Calculated properties

- α-quartz germanium dioxide (No. 154), (0001) slab, 7.6 Å thick: HSE06@PBE calculated smallest direct gap 4.595 eV [measured: bulk GeO2 (hexagonal, quartz type, P3121): band gap 6.6 eV]
- wurtzite AlP (P63mc), (10-10) surface, 6.7 Å film: hybrid DFT (HSE06) calculated smallest direct gap 3.008 eV [measured: bulk AlP (F-43m): smallest direct gap 3.6 eV (298 K, at zone centre)]
- barium hafnium sulfide (No. 156), (11-20) slab, 8.9 Å thick: DFT-PBE calculated smallest direct gap 1.920 eV
- ordered W0.5Mo0.5Se2 (No. 59), freestanding sheet, 5-layer slab: HSE06@PBE calculated smallest direct gap 1.600 eV [measured: bulk W0.5Mo0.5Se2 (alloy, P63/mmc): smallest direct gap 1.6 eV (80 K, reflectance)]
- Ta2O5 (Cmmm), (010) surface, 13.0 Å film: r2SCAN+D3(BJ)-ATM calculated smallest direct gap 2.474 eV [measured: bulk Ta2O5 (Amm2): band gap 4.0 eV (powder, diffuse reflectance)]
- ordered Sn0.5Ge0.5 (No. 186), (11-20) slab, H-capped slab of thickness 6.5 Å: PW91 calculated smallest direct gap 1.381 eV
- indium monosulfide (No. 194), freestanding sheet, 1 monolayer: RPBE+D3(BJ) calculated smallest direct gap 1.990 eV [measured: bulk InS (β, orthorhombic): smallest direct gap 2.58 eV]
- C40 tungsten disilicide: hybrid DFT (HSE06) calculated smallest direct gap 1.200 eV
- indium(III) bromide (No. 12), freestanding sheet, 2-layer slab: HSE06@PBE calculated smallest direct gap 3.850 eV
- ordered In0.8Al0.2As (No. 160), (11-20) slab, 6.5 Å thick: DFT-PBE calculated smallest direct gap 0.777 eV
- ScAlN2 (P4/mmm), (110) surface, 6.4 Å film: SCAN calculated smallest direct gap 1.678 eV
- HfSSe (P21/m), sheet, 3 layers: PBE+rVV10L calculated smallest direct gap 0.793 eV
- rock-salt PbSe (Fm-3m), (110) surface, 11.0 Å film: hybrid DFT (HSE06) calculated smallest direct gap 0.665 eV [measured: bulk PbSe (rocksalt, Fm-3m): smallest direct gap 0.29 eV (300 K, direct)]
- layered hexagonal AlN (P63/mmc), (0001) surface, 6.3 Å film: HSE06@PBE calculated smallest direct gap 4.940 eV [measured: AlN (F-43m): smallest direct gap 5.93 eV (film, spectroscopic ellipsometry)]
- ordered In0.5Ga0.5P0.75As0.25 (No. 160), (11-20) slab, 6.1 Å thick: hybrid DFT (HSE06) calculated smallest direct gap 1.342 eV
- Al2PAs (P-4m2), (100) surface, 17.9 Å film: hybrid DFT (HSE06) calculated smallest direct gap 2.077 eV
- HfO2 (C2/m): PBE0@PBE calculated smallest direct gap 7.888 eV [measured: HfO2 (phase not stated): smallest direct gap 5.9 eV]
- GaBAs2 (No. 160): HSE03 calculated smallest direct gap 0.817 eV
- TiGeO4 (Pmn21), (100) surface, 8.7 Å film: DFT-PBEsol calculated smallest direct gap 2.160 eV
- alpha-germanium telluride, (11-20) slab, 6.2 Å thick: SCAN calculated smallest direct gap 0.604 eV
- BaSrCuO2Br (No. 160), (11-20) slab, 8.2 Å thick: hybrid DFT (HSE06) calculated smallest direct gap 2.890 eV
- magnesium metavanadate (No. 12): PBE0 calculated smallest direct gap 4.816 eV
- rock-salt BaTe (Fm-3m), (110) surface, 22.6 Å film: DFT-PBEsol calculated smallest direct gap 1.269 eV
- Ba4In2S5Te2 (No. 127), (100) slab, 4.2 Å thick: DFT-PBE calculated smallest direct gap 1.710 eV